| formula | symmetry | case | theory | remark | result | observed |
|---|---|---|---|---|---|---|
| tetragonal strontium zirconate | - | at 12 GPa | TASK | - | average electron effective mass 0.70 m_0 | - |
| Ga2CO | R-3m | - | MACE-MPA-0 (machine-learned potential) | - | elastic stiffness coefficient c11 185.3 GPa; elastic stiffness coefficient c12 188.4 GPa; elastic stiffness coefficient c13 90.95 GPa; elastic stiffness coefficient c33 275.0 GPa; elastic stiffness coefficient c44 8.62 GPa | - |
| B2SbAs | P-4m2 | - | HSE06 | - | bulk modulus B 126 GPa | - |
| AuCu3-type UTl3 | - | - | r²SCAN | - | total magnetic moment per atom 0.0 μB per atom | - |
| enargite (Cu3AsS4) | - | - | r²SCAN | doubtful: it includes the strain energy of another functional's geometry | formation energy per atom -0.3 eV atom⁻¹ | formation enthalpy -172.2 kJ/mol, or -0.2231 eV/atom (powder, 298 K, EMF) |
| cadmium metasilicate | R-3c | in the ZnSiO3 lattice | PBEsol | - | mean nearest-neighbor separation 1.840 Å; Cd-site bond length averaged over the 3 nearest neighbours 2.137 Å | - |
| C10H12Cl2AgN4O2 | P-1 | - | rVV10 | - | volume per atom 10 A^3/atom | - |
| KMnBiCl6 | P312 | - | PBEsol | - | speed of sound (longitudinal, polycrystalline) 2.748 km/s; transverse acoustic velocity vT in polycrystalline form 1.397 km/s; ΘD (elastic) 150.3 K | - |